Sr3Ga2As4 (C2/m, No. 12) (-0.5% uniaxial strain along [010]) was studied in r2SCAN, where its mean atomic volume equals 27.3 Å³/atom.
Within PBEsol, LiO8 (Cm, No. 8) is found to have a mean atomic volume of 10.3 Å³/atom.
TiIr2Al5 (I4/mmm, No. 139) was studied in vdW-DF-cx, where its mean atomic volume equals 14.9 Å³/atom.
Within r2SCAN, Ag2MnCl4 (I-4, No. 82) is found to have a mean atomic volume of 26.3 Å³/atom.
ScTaCoSi2 (C2/m, No. 12) (at 4 GPa) was studied in r2SCAN, where its mean atomic volume equals 14.4 Å³/atom.
Within rVV10, C14H12F4I2N2 (P2_1/c, No. 14) is found to have a mean atomic volume of 11.6 Å³/atom. Experimentally, it has a volume of 12.43 Å³/atom (123 K, diffraction).
Sc4Sb2PS (P4/mmm) was studied in r2SCAN+SOC, where its mean atomic volume equals 22.0 Å³/atom.
Within BEEF-vdW, W5Cu (P4/mmm, No. 123) is found to have a mean atomic volume of 15.6 Å³/atom.
CsRbNiH4 (I-4m2, No. 119) was studied in r2SCAN, where its mean atomic volume equals 21.6 Å³/atom.
Y3RuSn3Ge2 (P-62m, No. 189) (+1.5% uniaxial strain along [1-100]) was studied in HSE06, where its mean atomic volume equals 22.2 Å³/atom.
Mn3Ru4Zn (R-3m) was studied in r2SCAN (remark: doubtful), where its mean atomic volume equals 13.4 Å³/atom.
Within LDA, K4HgP2 (R-3m, No. 166) (+0.5% biaxial strain in the (11-20) plane) is found to have a mean atomic volume of 33.3 Å³/atom. When unstrained K4HgP2 (R-3m) is measured, the volume is 35.78 Å³/atom (diffraction).
Within PET-OMAD-S (machine-learned potential), Ga2In2B2AsSb5 (Pmm2, No. 25) is found to have a mean atomic volume of 25.2 Å³/atom.
CrW3C2N2 (P3m1) was studied in r2SCAN, where its mean atomic volume equals 9.8 Å³/atom.
FeGaO4 (P2_1/c, No. 14) was studied in PBEsol (remark: not the ground state), where its mean atomic volume equals 9.5 Å³/atom.
tungsten(III) chloride (Pm-3m, No. 221) was studied in WC, where its mean atomic volume equals 26.3 Å³/atom.
Within r2SCAN, Nb4Al3Mo2 (P-3m1, No. 164) is found to have a mean atomic volume of 16.6 Å³/atom.
Within HSE06+D3, HfOCl2 (R3m) (at 0.5 GPa) is found to have a mean atomic volume of 18.3 Å³/atom.
Within r2SCAN, Cs2HI (P4/mbm) (-0.5% biaxial strain in the (001) plane) is found to have a mean atomic volume of 42.7 Å³/atom.
Within PBEsol, MoFe2B4 (Immm, No. 71) is found to have a mean atomic volume of 8.1 Å³/atom. As measured, it has a volume of 8.47 Å³/atom (diffraction).
Within PBEsol, CaMnCl5 (C2/c) is found to have a mean atomic volume of 25.1 Å³/atom.
CrFe3 (Pm-3m) was studied in PBEsol (remark: doubtful), where its mean atomic volume equals 10.4 Å³/atom.
Within r2SCAN, Ba2TlPCl2 (P-6m2) (+4.5% biaxial strain in the (0001) plane) is found to have a mean atomic volume of 37.1 Å³/atom.
U3ReO12 (Im-3m) was studied in PET-OMat-S (machine-learned potential), where its mean atomic volume equals 17.1 Å³/atom.